| compound | symmetry | case | method | remark | heat of formation [eV per atom] | experiment |
|---|---|---|---|---|---|---|
| NiMo | Pmma | - | DFT (LDA) | doubtful: it includes the strain energy of another functional's geometry | -0.05 | - |
| AuAgKFrTe₂ | P3̄m1 | m/n superlattice, m = 2, n = 2 | MS-B86bl | - | -0.67 | - |
| CMo₂ | P3̄m1 | - | DFT-PBEsol | - | -0.13 | CMo2 (phase not stated): formation enthalpy = -10.9 kcal/mol (298 K) |
| Cu₂RbCsSSe | Amm2 | m/n superlattice, m = 1, n = 1 | DFT-PBEsol | - | -0.71 | - |
| Li2AgAuP4 | P1 | 1 + 1 superlattice | DFT-PBEsol | - | -0.31 | - |
| Ir₂FeCr | Pmm2 | - | DFT-PBEsol | - | -0.19 | - |
| Pt₄Ta₂Zr₂SiGe₃ | P1 | m/n superlattice, m = 2, n = 2 | PET-OMAD-S (machine-learned potential) | - | -0.83 | - |
| GaAlZnV | Pmm2 | m/n superlattice, m = 4, n = 4 | PET-OMAD-S (machine-learned potential) | - | -0.17 | - |
| HgCaGe | P6₃/mmc | - | DFT (LDA) | doubtful: it includes the strain energy of another functional's geometry | -0.67 | - |
| Ta₂Si₃ | C2/m | - | DFT-PBEsol | - | -0.39 | - |
| Cu₂As₂SeS | Pmc2₁ | m/n superlattice, m = 1, n = 1 | DFT-HSE06 | doubtful: it includes the strain energy of another functional's geometry | -0.24 | - |
| CuTaTi | P4/nmm | - | SevenNet-l3i5 (machine-learned potential) | - | -0.08 | - |
| SrNiSn | C2/m | - | DFT (LDA) | doubtful: it includes the strain energy of another functional's geometry | -0.46 | - |
| B2 PtAl | Pm-3m | - | SCAN | - | -1.18 | PtAl (P213): formation enthalpy = -199.9 kJ/mol, or -1.036 eV/atom (quoted from the de Boer and Pretorius compilations) |
| ZnMg₂As₂ | P3m1 | - | DFT-PBEsol | - | -0.46 | - |
| RuBC | P21/m | 2 + 2 superlattice | revTPSS | doubtful: it includes the strain energy of another functional's geometry | 0.31 | - |